| formula | symmetry | case | measured | functional | remark | result |
|---|---|---|---|---|---|---|
| Ag4AsBr | R-3m | - | - | PET-MAD-S 1.6 (machine-learned potential) | - | lowest optical phonon at the zone centre (negative if imaginary) -34.61 cm⁻¹ |
| pyrite-type magnesium ditelluride | Pa-3 | - | - | PET-OMat-S+D3(BJ) (machine-learned potential) | - | bulk modulus 45 GPa |
| hexagonal intermetallic TaNbCo6 | P-6m2 | +3.6% strain along the [1-100] axis, no transverse cell relaxation | - | SevenNet-0 (machine-learned potential) | - | energy relative to the unstrained cell 12.68 meV/atom; uniaxial stress, positive in tension 8.982 GPa |
| trigonal S3 Se3 Ti2 Zr1 | P3m1 | +1.5% [1-100] uniaxial strain | - | rev-vdW-DF2 | - | energy relative to the unstrained cell 1.317 meV/atom; uniaxial stress, positive in tension 1.440 GPa |
| trigonal Hf2 S3 Se1 | P3m1 | - | - | r²SCAN+rVV10 | - | electron effective mass 0.60 m_e |
| SnC | P63mc | - | - | HSE06@PBE | - | theoretical smallest direct gap 1.630 eV |
| monoclinic niobium molybdenum sulfide NbMoS4 | Cm | - | - | rev-vdW-DF2 | - | bulk modulus 57 GPa |
| ZrO2 | P42/nmc | +3% biaxial strain in the (110) plane, other dimensions held | - | rigid-ion Morse (force field) | doubtful | energy relative to the unstrained cell 44.92 meV/atom; mean in-plane stress, positive in tension 20.27 GPa |
| Li6CdCl8 | Fm-3m | - | - | DFT (LDA) | doubtful | hole mass (harmonic mean over directions) 1.238 m_e |
| monoclinic magnesium aluminum nitride Mg3Al2N4 | C2/c | +1% biaxial strain parallel to (100) | - | HSE06@PBE | - | theoretical band gap 3.8 eV |
| tetragonal intermetallic Mn3Ni9Ga4 | P4/mmm | under biaxial strain of +1.6% in the (001) plane, other dimensions fixed | - | PET-OMat-S (machine-learned potential) | - | energy relative to the unstrained cell 5.859 meV/atom; mean in-plane stress, positive in tension 4.734 GPa |
| trigonal cadmium magnesium oxide CdMg3O4 | P3m1 | - | - | MACE-MPA-0 (machine-learned potential) | - | bulk modulus 101 GPa |
| tetragonal digallium pentatelluride (Ga2Te5) | I4/m | - | Ga2Te5 (I4/m): smallest direct gap 1.36 eV (film, optical absorption corrected for scattering) | HSE06@PBE | - | theoretical band gap 1.5 eV |
| orthorhombic intermetallic CoNiAl2 | Cmcm | -1% biaxial strain parallel to (001) | - | DFT-PBE | - | volume 12 Å³/atom |
| trigonal Pt1 Se2 Te2 Ti1 | P3m1 | +0.75% biaxial strain parallel to (0001) | - | PBE+D3(BJ) | - | volume 23 Å³/atom |
| orthorhombic vanadium titanium silicide VTi3Si4 | Pmmm | - | - | DFT-PBEsol | - | formation energy -0.6 eV/atom |
| rhombohedral Cd1 Ge1 Mg1 O6 Si1 | R3 | -3% biaxial strain parallel to (0001) | - | DFT-PBEsol | - | volume 10 Å³/atom |
| hafnium zirconium sulfide HfZrS4 | - | two-dimensional crystal, +3% equibiaxial in-plane strain | - | DFT-PBE | - | energy relative to the unstrained cell 18.01 meV/atom; mean in-plane stress, positive in tension 2.451 N/m |
| TlI | - | sheet | - | DFT-PBE | without LO-TO splitting | highest zone-center phonon 82 cm-1 |
| trigonal Ge5 Si3 | P3m1 | +3.6% strain along the [1-100] axis, no transverse cell relaxation | - | DFT-PBEsol | - | mean distance to the nearest neighbour 2.419 Å; shortest distance from Ge to its first shell of neighbours 2.402 Å; longest distance from Ge to its first shell of neighbours 2.485 Å |
| orthorhombic C1 Ca1 Co2 O1 | Fmmm | at 4 gigapascals | - | DFT-PBE | - | density of states within about 0.2 eV of the Fermi level 0.487 states/eV per atom |
| tetragonal barium zirconium lead oxide Ba2ZrPbO6 | P4/mmm | - | - | MACE-MPA-0+D3(BJ) (machine-learned potential) | - | formation energy -2.7 eV/atom |
| trigonal Hf1 S1 Se1 | P3m1 | - | - | optB88-vdW | - | lowest optical phonon at the zone centre (negative if imaginary) 110.2 cm⁻¹ |
| Föppl-structure lithium peroxide | - | +1% [11-20] uniaxial strain | - | DFT (LDA) | doubtful | hole mass (harmonic mean over directions) 2.602 m_e |
| tetragonal barium lead niobium oxide BaPbNb2O6 | I4/mmm | - | - | LAK | - | density of states within about 0.4 eV of the Fermi level 0.308 states/eV per atom |
| hexagonal zirconium iron telluride Zr6FeTe2 | P-62m | - | - | PET-OMat-S (machine-learned potential) | - | volume 21 Å³/atom |
| AgAlPt3O8 | R3m | +2% biaxial strain in the (0001) plane | - | HSE06@PBE | - | theoretical band gap 2.7 eV |
| tetragonal intermetallic TiTaMo2 | P4/mmm | - | - | DFT-PBE | - | density 10.65 g/cm³; mean distance to the nearest neighbour 2.769 Å; lattice constant a 3.204 Å; lattice constant c 6.389 Å; mean distance from the Mo site to its 14 nearest neighbours 2.956 Å |
| tetragonal As1 Cu1 Te2 | P-4m2 | - | - | PET-OMat-S (machine-learned potential) | - | formation energy 0.1 eV/atom |
| trigonal C1 Cr1 N1 Nb1 | P3m1 | - | - | DFT-PBE | - | volume 10 Å³/atom |
| Ti3NbSi2Ge2 | Pmmm | at 16 GPa | - | DFT-PBE | - | theoretical band gap 0.0 eV |
| cubic niobium iron phosphide NbFeP | F-43m | - | - | DFT-PBEsol | without LO-TO splitting | highest zone-center phonon 327 cm-1 |